formula, space group, system, theory, remark, result, measured
In3GaSe2S2, No. 160, "(0001) biaxial strain, ε_∥ = +2%, ε_⊥ = 0", N12-SX, -, "calculated direct gap E_g,dir 1.258 eV", -
CaMg2Hg2, No. 139, -, HSE06, without LO-TO splitting, ω_max(Γ) 254 1/cm, -
Cu2ZnAl2Se5, Cm, -, r²SCAN, -, formation energy per atom -0.76 eV/atom, -
Hf2ZrSe3Te3, No. 157, -, r2SCAN+D3(BJ), -, atomic volume 28.1 A^3/atom, -
Hf2Zr3MoN6, No. 189, -, HSEsol, -, calculated band gap E_g 0.00 eV, -
CoMgSb, No. 216, -, HSE06, -, frequency of the lowest Γ-point optical mode (negative values denote imaginary frequencies) 193.8 1/cm, -
S, Cmcm, -, BLYP+D3(BJ), doubtful: it relaxed to a cell whose proportions differ from the given one's by over 8%, atomic volume 23.1 A^3/atom, "S (Fddd): volume = 25.76 Å³/atom (298 K, diffraction)"
B20 cobalt monosilicide, -, uniaxial strain ∥ [111]: +3%, MACE-MPA-0 (machine-learned potential), -, atomic volume 10.9 A^3/atom, -
Ta5Fe, No. 123, under biaxial strain of -2.4% in the (100) plane, r²SCAN, -, net spin moment 0.11 μ_B/atom, -
VWO2, No. 166, -, HSE06, without LO-TO splitting, ω_max(Γ) 642 1/cm, -
HgCdSTe, No. 156, -, r²SCAN, without LO-TO splitting, ω_max(Γ) 236 1/cm, -
ordered In0.625Ga0.375Sb, No. 119, -, HSE06, -, calculated band gap E_g 0.32 eV, -
Cd2Sn2S3Te, No. 38, same cell size and shape as Pb2Sn2S3Te, LDA, -, D(E) averaged from about 0.2 eV below to about 0.2 eV above E_F 0.181 states/eV per atom, -
Pd3CuIn2, No. 123, -, HSE12s, -, atomic volume 16.1 A^3/atom, -
NbTa2C2, No. 166, -, PBEsol, -, formation energy per atom -0.68 eV/atom, -
TaHf2MoCo2, Fmm2, -, HSE06, -, D(E) averaged from about 0.2 eV below to about 0.2 eV above E_F 0.564 states/eV per atom, -
TiPtSSe3, Pm, -0.75% biaxial strain in the (100) plane, r2SCAN+D3(BJ), -, "calculated direct gap E_g,dir 0.653 eV", -
Ba6HfO8, Fm-3m, -, HSE06+BSE, -, index of refraction at 589 nm (excitons included) 2.061, -
Sc4Ga3N7, No. 160, -, r2SCAN+rVV10, -, "calculated direct gap E_g,dir 1.600 eV", -
AlCoRuNi, No. 47, -, MS-PBEl, -, D(E) averaged from about 0.2 eV below to about 0.2 eV above E_F 0.544 states/eV per atom; average electron speed at the Fermi level 3.337 10⁵ m/s; degree of spin polarisation around E_F -44.44 %; maximum atom-resolved spin moment 2.084 μ_B, -
ordered GaSb0.75P0.25, No. 215, uniaxial strain ∥ [111]: -4.5%, CHGNet 0.3.0 (machine-learned potential), -, E_strain 5.880 meV atom⁻¹; uniaxial stress (tension positive) -1.550 GPa, -
Ti3FeRh2, No. 123, -, PET-OMat-S (machine-learned potential), -, atomic volume 14.3 A^3/atom, -
ZrPdZnIn, No. 44, -, HSE06, -, D(E) averaged from about 0.4 eV below to about 0.4 eV above E_F 0.304 states/eV per atom, -
Ti2Pt2Ni2InAl, P-4m2, at 9 GPa, MACE-MPA-0 (machine-learned potential), -, atomic volume 14.2 A^3/atom, -
Cu2GaBS4, No. 82, -, PET-OMat-S (machine-learned potential), -, formation energy per atom -0.46 eV/atom, -
YCo2SiP, No. 107, -, PBEsol+DMFT, -, largest long-lived d-shell local moment in the paramagnetic state 0.304 μ_B; largest instantaneous d-electron local moment 1.383 μ_B; quasiparticle mass renormalisation 1.547, -
Zn2Ge2P3Bi, No. 5, -, HSE06, -, atomic volume 22.5 A^3/atom, -
zinc-blende ZnSe, F-43m, -, HSE06, -, calculated band gap E_g 2.42 eV, "band gap = 2.58 eV (sphalerite, at Γ)"
TaSi5Mo2Ru4, No. 139, -, HSE06, -, atomic volume 13.3 A^3/atom, -
BaMgZn2, No. 38, -, HSE06, -, frequency of the lowest Γ-point optical mode (negative values denote imaginary frequencies) 60.60 1/cm, -
Si3CSn2, Imm2, -, HSE12, -, D(E) averaged from about 0.4 eV below to about 0.4 eV above E_F 0.105 states/eV per atom, -
ordered PbS0.6Se0.4, No. 166, uniaxial strain ∥ [0001]: -1.5%, r2SCAN+rVV10, -, atomic volume 27.2 A^3/atom, -